Calculated properties

With PET-OMAD-S (machine-learned potential), we obtain for cubic MgTiIr2 in #225 a VRH shear modulus G of 106.4 GPa, an E_Hill of 271.8 GPa, an elastic constant C11 of 315.3 GPa, an elastic constant C12 of 147.1 GPa, an elastic constant C44 of 124.6 GPa and a polycrystalline Poisson's ratio ν (Hill average) of 0.277.
With MACE-MPA-0 (machine-learned potential), we obtain for CaIr2C2 in Fddd a VRH shear modulus G of 38.63 GPa, an E_Hill of 107.2 GPa, a polycrystalline Poisson's ratio ν (Hill average) of 0.388, a polycrystalline P-wave velocity of 4.464 km/s, a vt (polycrystal) of 1.910 km/s and a Debye temperature from elastic constants of 266.2 K.
With EAM (force field), we obtain for NiAu8 in I4/mmm a VRH shear modulus G of 32.40 GPa, an E_Hill of 91.35 GPa, an elastic constant C11 of 222.3 GPa, an elastic constant C12 of 126.4 GPa, an elastic constant C13 of 156.7 GPa and an elastic constant C33 of 191.7 GPa.
Calculations on tetragonal CaNiGeSi2 in #107 with PET-OMat-S (machine-learned potential) yield a VRH shear modulus G of 39.76 GPa, an E_Hill of 103.7 GPa, an elastic constant C11 of 117.0 GPa, an elastic constant C12 of 68.69 GPa, an elastic constant C13 of 65.33 GPa and an elastic constant C33 of 166.0 GPa.
Calculations on YTaO4 in C2/m with PET-OMat-S+D3(BJ) (machine-learned potential) yield a VRH shear modulus G of 37.97 GPa, an E_Hill of 105.2 GPa, a polycrystalline Poisson's ratio ν (Hill average) of 0.385, a polycrystalline P-wave velocity of 5.803 km/s, a vt (polycrystal) of 2.510 km/s and a Debye temperature from elastic constants of 339.8 K. Experiment gives YTaO4 (P2/c) a Young's modulus of 182 GPa (film, nanoindentation).
With PET-OMat-S (machine-learned potential), we obtain for tetragonal Ti5MoAu2 in #115 a VRH shear modulus G of 68.42 GPa, an E_Hill of 178.2 GPa, an elastic constant C11 of 255.5 GPa, an elastic constant C12 of 88.16 GPa, an elastic constant C13 of 93.62 GPa and an elastic constant C33 of 293.9 GPa.
With LDA, we obtain for Mg2CrSO8 in Amm2 a VRH shear modulus G of 50.39 GPa, an E_Hill of 123.5 GPa, a highest Γ-point phonon frequency of the simulation cell of 1206 cm^-1, a polycrystalline Poisson's ratio ν (Hill average) of 0.226, a polycrystalline P-wave velocity of 6.612 km/s and a vt (polycrystal) of 3.935 km/s.
Calculations on monoclinic Al2Ga2GeAs2Se in #5 with MACE-MPA-0+D3(BJ) (machine-learned potential) yield a VRH shear modulus G of 28.71 GPa, an E_Hill of 75.76 GPa, a highest Γ-point phonon frequency of the simulation cell of 346.1 cm^-1, a mixing enthalpy with respect to I-42m Ga4GeAs2Se and I-42m Al4GeAs2Se of -3.940 meV per atom, a polycrystalline Poisson's ratio ν (Hill average) of 0.320 and a polycrystalline P-wave velocity of 4.937 km/s.
Calculations on hexagonal Sr3ZnGe3Si2 in #189 with MACE-MPA-0 (machine-learned potential) yield a VRH shear modulus G of 17.68 GPa, an E_Hill of 46.66 GPa, an elastic constant C11 of 62.73 GPa, an elastic constant C12 of 42.26 GPa, an elastic constant C13 of 23.59 GPa and an elastic constant C33 of 83.24 GPa.
With GGA-PBEsol, we obtain for orthorhombic KNaMgSiS4 in #23 (remark: doubtful: the cell is unstable against strain in DFT) a VRH shear modulus G of 11.81 GPa, an E_Hill of 31.51 GPa, a polycrystalline Poisson's ratio ν (Hill average) of 0.334, a polycrystalline P-wave velocity of 4.479 km/s, a vt (polycrystal) of 2.237 km/s and a Debye temperature from elastic constants of 269.4 K.
Calculations on rhombohedral Ga7AlAs7Bi in #160 with GGA-PBEsol yield a VRH shear modulus G of 34.21 GPa, an E_Hill of 87.12 GPa, an elastic constant C11 of 114.6 GPa, an elastic constant C12 of 42.44 GPa, an elastic constant C13 of 35.47 GPa and an elastic constant C33 of 120.8 GPa.
Calculations on orthorhombic La2PdGe in #38 with PET-MAD-S 1.6 (machine-learned potential) yield a VRH shear modulus G of 20.35 GPa, an E_Hill of 54.21 GPa, a polycrystalline Poisson's ratio ν (Hill average) of 0.332, a polycrystalline P-wave velocity of 3.372 km/s, a vt (polycrystal) of 1.691 km/s and a Debye temperature from elastic constants of 189.1 K.
Calculations on MgHfAg4 in Cmmm with SevenNet-l3i5 (machine-learned potential) yield a VRH shear modulus G of 22.60 GPa, an E_Hill of 62.55 GPa, a polycrystalline Poisson's ratio ν (Hill average) of 0.384, a polycrystalline P-wave velocity of 3.577 km/s, a vt (polycrystal) of 1.553 km/s and a Debye temperature from elastic constants of 196.6 K.
Calculations on hexagonal SrPtAl in #189 with PET-OMAD-S (machine-learned potential) yield a VRH shear modulus G of 31.75 GPa, an E_Hill of 83.77 GPa, an elastic constant C11 of 101.5 GPa, an elastic constant C12 of 54.91 GPa, an elastic constant C13 of 62.81 GPa and an elastic constant C33 of 144.3 GPa.
Calculations on trigonal Ti3VGa2N2 in #156 with MACE-MPA-0 (machine-learned potential) yield a VRH shear modulus G of 88.28 GPa, an E_Hill of 220.8 GPa, an elastic constant C11 of 255.6 GPa, an elastic constant C12 of 72.51 GPa, an elastic constant C13 of 101.1 GPa and an elastic constant C33 of 270.5 GPa.
Calculations on orthorhombic Ag2HgSiS2Se2 in #42 with GGA-PBEsol yield a VRH shear modulus G of 16.28 GPa, an E_Hill of 44.86 GPa, a polycrystalline Poisson's ratio ν (Hill average) of 0.378, a polycrystalline P-wave velocity of 3.743 km/s, a vt (polycrystal) of 1.658 km/s and a Debye temperature from elastic constants of 194.9 K.
With PET-OMat-S (machine-learned potential), we obtain for La2Co5NiCu4 in Cmmm a VRH shear modulus G of 47.67 GPa, an E_Hill of 125.7 GPa, a highest Γ-point phonon frequency of the simulation cell of 280.7 cm^-1, a mixing enthalpy with respect to P6/mmm LaNi3Cu2 and P6/mmm LaCo3Cu2 of 10.05 meV per atom, a polycrystalline Poisson's ratio ν (Hill average) of 0.318 and a polycrystalline P-wave velocity of 4.660 km/s.
Calculations on TiIr3 in P63/mmc with MACE-MPA-0 (machine-learned potential) yield a VRH shear modulus G of 137.7 GPa, an E_Hill of 359.5 GPa, an elastic constant C11 of 550.5 GPa, an elastic constant C12 of 223.6 GPa, an elastic constant C13 of 185.1 GPa and an elastic constant C33 of 493.4 GPa.
With PET-OMAD-S (machine-learned potential), we obtain for cubic Y3AlO in #221 a VRH shear modulus G of 55.35 GPa, an E_Hill of 135.9 GPa, an elastic constant C11 of 153.3 GPa, an elastic constant C12 of 48.19 GPa, an elastic constant C44 of 57.30 GPa and a polycrystalline Poisson's ratio ν (Hill average) of 0.228.
Calculations on rhombohedral AgInSeTe in #160 with PET-OMat-S (machine-learned potential) yield a VRH shear modulus G of 10.37 GPa, an E_Hill of 28.22 GPa, an elastic constant C11 of 61.10 GPa, an elastic constant C12 of 33.31 GPa, an elastic constant C13 of 17.68 GPa and an elastic constant C33 of 49.33 GPa.
With PET-OMat-S (machine-learned potential), we obtain for trigonal Sc2ZrN3 in #164 a VRH shear modulus G of 155.2 GPa, an E_Hill of 372.7 GPa, an elastic constant C11 of 417.8 GPa, an elastic constant C12 of 104.6 GPa, an elastic constant C13 of 104.2 GPa and an elastic constant C33 of 410.4 GPa.
Calculations on Mo2RhPt in Pmmm with PET-OMat-S (machine-learned potential) yield a VRH shear modulus G of 137.4 GPa, an E_Hill of 350.3 GPa, a polycrystalline Poisson's ratio ν (Hill average) of 0.274, a polycrystalline P-wave velocity of 5.719 km/s, a vt (polycrystal) of 3.190 km/s and a Debye temperature from elastic constants of 428.2 K.
Calculations on monoclinic Fe2Pd3Ni in #12 with EAM (force field) yield a VRH shear modulus G of 51.29 GPa, an E_Hill of 140.0 GPa, a polycrystalline Poisson's ratio ν (Hill average) of 0.365, a polycrystalline P-wave velocity of 4.860 km/s, a vt (polycrystal) of 2.242 km/s and a Debye temperature from elastic constants of 317.6 K.
Calculations on hexagonal CaSiTeO6 in #188 with GGA-PBEsol yield a VRH shear modulus G of 57.66 GPa, an E_Hill of 149.6 GPa, an elastic constant C11 of 289.8 GPa, an elastic constant C12 of 124.8 GPa and an elastic constant C13 of 49.10 GPa.
Calculations on rhombohedral YInSSe in #160 with PET-OMat-S (machine-learned potential) yield a VRH shear modulus G of 14.19 GPa, an E_Hill of 36.31 GPa, an elastic constant C11 of 62.87 GPa, an elastic constant C12 of 18.24 GPa, an elastic constant C13 of 12.65 GPa and an elastic constant C33 of 40.79 GPa.
With MACE-MPA-0 (machine-learned potential), we obtain for rhombohedral BaSrLaTaO6 in #146 a VRH shear modulus G of 49.11 GPa, an E_Hill of 129.1 GPa, a highest Γ-point phonon frequency of the simulation cell of 731.9 cm^-1, a mixing enthalpy with respect to R-3 Ba2LaTaO6 and R-3 Sr2LaTaO6 of 5.563 meV per atom, a polycrystalline Poisson's ratio ν (Hill average) of 0.314 and a polycrystalline P-wave velocity of 5.248 km/s.
With PET-MAD-S 1.6 (machine-learned potential), we obtain for Ca3Hf2ZrN6 in C2/m a VRH shear modulus G of 135.7 GPa, an E_Hill of 323.2 GPa, a highest Γ-point phonon frequency of the simulation cell of 630.8 cm^-1, a mixing enthalpy with respect to R-3m CaHfN2 and R-3m CaZrN2 of 0.773 meV per atom, a polycrystalline Poisson's ratio ν (Hill average) of 0.191 and a polycrystalline P-wave velocity of 7.153 km/s.
With PET-OMat-S (machine-learned potential), we obtain for orthorhombic CaAg2GeS4 in #23 a VRH shear modulus G of 9.90 GPa, an E_Hill of 26.77 GPa, a polycrystalline Poisson's ratio ν (Hill average) of 0.352, a polycrystalline P-wave velocity of 3.231 km/s, a vt (polycrystal) of 1.542 km/s and a Debye temperature from elastic constants of 182.2 K.
Calculations on rhombohedral SrSnSe2 in #166 with GGA-PBEsol yield a VRH shear modulus G of 27.50 GPa, an E_Hill of 69.71 GPa, an elastic constant C11 of 82.49 GPa, an elastic constant C12 of 25.31 GPa and an elastic constant C13 of 39.45 GPa.
Calculations on monoclinic Zn3SeTe2 in #9 with SevenNet-0+D3(BJ) (machine-learned potential) yield a VRH shear modulus G of 15.18 GPa, an E_Hill of 41.67 GPa, a polycrystalline Poisson's ratio ν (Hill average) of 0.372, a polycrystalline P-wave velocity of 3.659 km/s, a vt (polycrystal) of 1.649 km/s and a Debye temperature from elastic constants of 186.2 K.
Calculations on trigonal Zr3Hf2AlC2 in #156 with SevenNet-0 (machine-learned potential) yield a VRH shear modulus G of 41.72 GPa, an E_Hill of 112.0 GPa, an elastic constant C11 of 191.3 GPa, an elastic constant C12 of 87.84 GPa, an elastic constant C13 of 88.43 GPa and an elastic constant C33 of 162.2 GPa.
Calculations on chalcopyrite CdGeP2 in I-42d with GGA-PBEsol yield a VRH shear modulus G of 36.97 GPa, an E_Hill of 94.99 GPa, an elastic constant C11 of 109.5 GPa, an elastic constant C12 of 55.69 GPa, an elastic constant C13 of 58.11 GPa and an elastic constant C33 of 98.96 GPa.